Calculated properties

Task: estimate the r2SCAN+rVV10 result for SrLuAgTe3 (Cmcm).
Answer: bulk modulus 43 GPa

Q: What does r2SCAN+U give for Fe2GeO5 (I4_1/amd)?
A: The bulk modulus is 176 GPa.

Q: What does r2SCAN give for ReB2 (P6_3/mmc)?
A: The bulk modulus is 350 GPa.
In the lab, ReB2 (hexagonal ReB2, P63/mmc) shows a bulk modulus of 360 GPa (synchrotron powder XRD in diamond anvil cell).

Q: What does r2SCAN+rVV10 give for Mg2P2O6·10H2O (Cm)?
A: The bulk modulus is 38 GPa.

Q: What does r2SCAN+rVV10 give for Na3AgPd2Te4 (Pmn2_1)?
A: The bulk modulus is 33 GPa.

Q: What does r2SCAN+rVV10 give for FeInTe2 (Fdd2)?
A: The bulk modulus is 21 GPa.

Task: estimate the r2SCAN+U result for NaCuO2 (Fd-3m).
Answer: bulk modulus 132 GPa

Task: estimate the r2SCAN+U result for CuB2O4 (I4_1/amd).
Answer: bulk modulus 119 GPa

Q: What does r2SCAN give for V3Mn3Fe4Si2C2 (F-43m)?
A: The bulk modulus is 169 GPa.

Task: estimate the r2SCAN+U result for TaMo2O6 (Pna2_1).
Answer: bulk modulus 212 GPa

Q: What does r2SCAN+U give for CuCoO2 (I213)?
A: The bulk modulus is 73 GPa.

Task: estimate the r2SCAN result for Mn2Co4Si (R-3m).
Answer: bulk modulus 162 GPa